Computed values

Compound; Symmetry; System; measured; Method; Remark; Result
Mg4SeTe3; P4mm; -; -; DFT-LDA; -; computed electronic band gap 1.41 eV
SrIn2Ag; P4/mmm; +3% uniaxial strain along [100], other dimensions held; -; GGA-PBE; -; "density of states within about 0.2 eV of the Fermi energy 0.391 states/eV per atom; ⟨v_F⟩ 6.383 10⁵ m/s; applied uniaxial stress (σ > 0 for tension) 1.411 GPa"
In₄PAs₂Sb; I4̄2m; -; -; GGA-PBE; -; atomic volume 30.2 Å³ per atom
SnSi2O6; C2; +1% uniaxial strain along [100], other dimensions held; -; GGA-PBE; -; "mean nearest-neighbour distance 1.669 Å; d_min(Si–first shell) 1.630 Å; maximum distance from Si to its first-shell neighbors 1.641 Å"
InB3N4; P3m1; -; -; GGA-PBE; -; "density of states within about 0.2 eV of the Fermi energy 0.137 states/eV per atom; arithmetic mean of the Voigt and Reuss shear moduli 140.2 GPa; Hill Young's modulus E_H 353.4 GPa; C11 399.0 GPa; C12 100.7 GPa; C13 175.7 GPa"
FeAlNP; P3m1; -; -; PW91; not the ground state; "density of states within about 0.2 eV of the Fermi energy 0.731 states/eV per atom; ⟨v_F⟩ 2.664 10⁵ m/s; spin polarization near the Fermi level -31.31 %; largest local magnetic moment (spin contribution) 3.083 μ_B"
HgZnS₂; P3m1; +2% [112̄0] uniaxial strain; -; Stillinger-Weber (force field); -; "E(ε) − E(0) 2.371 meV per atom; applied uniaxial stress (σ > 0 for tension) 1.702 GPa"
MgCdIn4S8; F-43m; -; -; r²SCAN; -; "crystallographic density D_x 4.418 g cm⁻³; mean nearest-neighbour distance 2.541 Å; cell length a 10.86 Å; average nearest-neighbor distance at the 4-coordinate S site 2.598 Å"
Ga₂Te₂ClI; -; 2D sheet, ε_biax = +0.75% in plane; -; GGA-PBEsol; -; "mean nearest-neighbour distance 2.465 Å; geometric thickness (center to center of the outermost atoms) 5.548 Å; d_min(Ga–first shell) 2.207 Å; maximum distance from Ga to its first-shell neighbors 2.663 Å"
rutile GeO2; P42/mnm; +1.5% uniaxial strain along [001], other dimensions held; unstrained GeO2 (rutile, P42/mnm): optical gap = 5.35 eV (direct-allowed transition); GLLB-SC; -; computed smallest direct gap 3.122 eV
orthorhombic caustic soda; -; initial space group Cmcm; NaOH (P21/m): volume = 10.98 Å³/atom (diffraction); GGA-PBEsol; -; atomic volume 10.4 Å³ per atom
Fe₂Co₂Pd; I4mm; +2.25% equibiaxial strain in (100); -; DFT-LDA; -; net spin moment 1.75 μB/atom
In; Im-3m; -; -; PBEsol+D3(BJ); doubtful: the k-mesh, or the interpolation on it, may be too coarse; "density of states within about 0.2 eV of the Fermi energy 0.433 states/eV per atom; ⟨v_F⟩ 16.02 10⁵ m/s"
SnSi₄C₅; R3m; +2.4% equibiaxial strain in (101̄0); -; PBE+D3(BJ); -; computed smallest direct gap 2.287 eV
chalcopyrite silver aluminum ditelluride; -; +1.6% equibiaxial strain in (001); -; GGA-PBE; -; effective mass of electrons 0.10 m₀
zinc-blende cadmium(II) telluride; -; +1% [111] uniaxial strain; unstrained CdTe (F-43m): highest zone-centre phonon = 141 cm⁻¹ (Raman scattering); PBE+D3(BJ); without LO-TO splitting; maximum zone-center phonon frequency (no LO-TO splitting) 143 cm^-1
Pd₄GeSi₃; P2₁/m; -; -; SevenNet-0 (machine-learned potential); -; lowest ω_opt(Γ) (< 0 if imaginary) 55.45 cm^-1
HgZn₂Sn₃P₆; P4̄m2; -1.5% equibiaxial strain in (001); -; GGA-PBE; -; out-of-plane strain ε_⊥ for the (001) orientation 1.439 %
zinc indium selenide; Aem2; +2.4% equibiaxial strain in (001); unstrained ZnIn2Se4 (I-4): volume = 26.60 Å³/atom (diffraction); GGA-PBEsol; -; atomic volume 27.1 Å³ per atom
GeSc₂Te₄; I4̄m2; +0.8% equibiaxial strain in (001); -; GGA-PBEsol; -; out-of-plane strain ε_⊥ for the (001) orientation -0.158 %
RuSbAs; Pmn2₁; -; -; PET-OMat-S (machine-learned potential); -; "arithmetic mean of the Voigt and Reuss shear moduli 77.86 GPa; Hill Young's modulus E_H 194.0 GPa"
MgZnSn₂O₆; R3; at the lattice parameters of CdZnSn₂O₆; -; HSE; -; computed electronic band gap 3.20 eV
Co₃Ni₅Si₈; Pm; -; -; SevenNet-l3i5 (machine-learned potential); -; atomic volume 12.1 Å³ per atom
α-LiSiNO; -; -3.6% [010] uniaxial strain; -; r²SCAN+D3(BJ)-ATM; -; atomic volume 9.4 Å³ per atom